L1₀-ordered AuAg, -1.5% [100] uniaxial strain; DFT-PBE; average DOS within approximately ±0.2 eV of the Fermi level: 0.284 states/eV per atom; mean Fermi speed: 12.46 10⁵ m/s; strain energy per atom: 0.375 meV atom⁻¹; σ (uniaxial, tension positive): -0.946 GPa
Al4PAs2Sb [Pmm2]; GFN1-xTB (tight binding); volume: 22.3 Å³ per atom
trigonal ordered Si0.0625Ge0.9375 [P3m1], +2% (0001) biaxial strain; GFN1-xTB (tight binding); volume: 24.9 Å³ per atom
PbCaTa2O6 [I-42m]; DFT-PBEsol; average DOS within approximately ±0.2 eV of the Fermi level: 0.331 states/eV per atom
bcc V; DFT-PBEsol; cell parameter a: 2.959 Å; density: 6.532 g/cm^3; ⟨d_NN⟩: 2.562 Å; vs expt.: a = 3.04 Å (cubic), density 6100 kg/m³ (at STP)
HfZr2SiO8 [I-4]; MACE-MPA-0 (machine-learned potential) (remark: without LO-TO splitting); ω_max(Γ): 773 1/cm
orthorhombic MgSiN2 [Pna21], +3.6% shear strain between [001] and [010]; WC; CBM effective mass: 0.35 m_0
Mn [Im-3m]; DFT-PBEsol; density of states at the Fermi level: 2.115 states/eV per atom; mean Fermi speed: 3.275 10⁵ m/s
cubic In4Bi3Sb [P-43m]; DFT (LDA); B_0: 41 GPa
high-temperature tetragonal NbPO5; PET-OMat-S (machine-learned potential) (remark: without LO-TO splitting); ω_max(Γ): 1129 1/cm
hexagonal IrPdGe [P63/mmc]; DFT-PBEsol; average DOS within approximately ±0.2 eV of the Fermi level: 0.542 states/eV per atom
monoclinic InAs [C2/m]; DFT-PBEsol; density: 7.193 g/cm^3; ⟨d_NN⟩: 2.984 Å; cell parameter a: 4.687 Å; lattice parameter b: 3.696 Å; c-axis lattice parameter: 5.080 Å; lattice parameter β (conventional cell): 95.39 °; vs expt.: InAs (phase not stated): density 5.67 g/cm³ (single crystal, 4 K)
monoclinic Ag3Cu3In2 [Pm]; PET-OMat-S (machine-learned potential); Voigt–Reuss–Hill shear modulus: 23.77 GPa; Young's modulus (Voigt–Reuss–Hill average): 65.57 GPa
orthorhombic Mg3ZnSi2O8 [Pmc21]; PBE+U; CBM effective mass: 0.39 m_0
trigonal MgZn5S3Se3 [P3m1]; DFT-PBEsol; m_h* (harmonic average over directions): 0.328 m_0
alpha-quartz SiO2 [P3121]; GW (G₀W₀@PBE); calculated smallest direct gap: 9.185 eV; vs expt.: SiO2 (P42/mnm): optical gap 8.75 eV (single crystal, 290 K, optical absorption threshold)